## Ti3W3Al2 (R32), (10-10) surface, 10.2 Å film
HSE06 results
computed band gap: 0.00 eV

## α-UO3 (P-3m1), (10-10) surface, 9.8 Å thin film
r2SCAN results
computed band gap: 1.86 eV
experimental value: UO3 (P-3m1): band gap 2.26 eV (film, UV-vis spectroscopy)

## epsilon-Ni3N, (11-20) surface, 6.8 Å thin film
r2SCAN results
computed band gap: 0.00 eV

## HgMg2ZnTe4 (Pmm2)
DSH results
computed band gap: 2.12 eV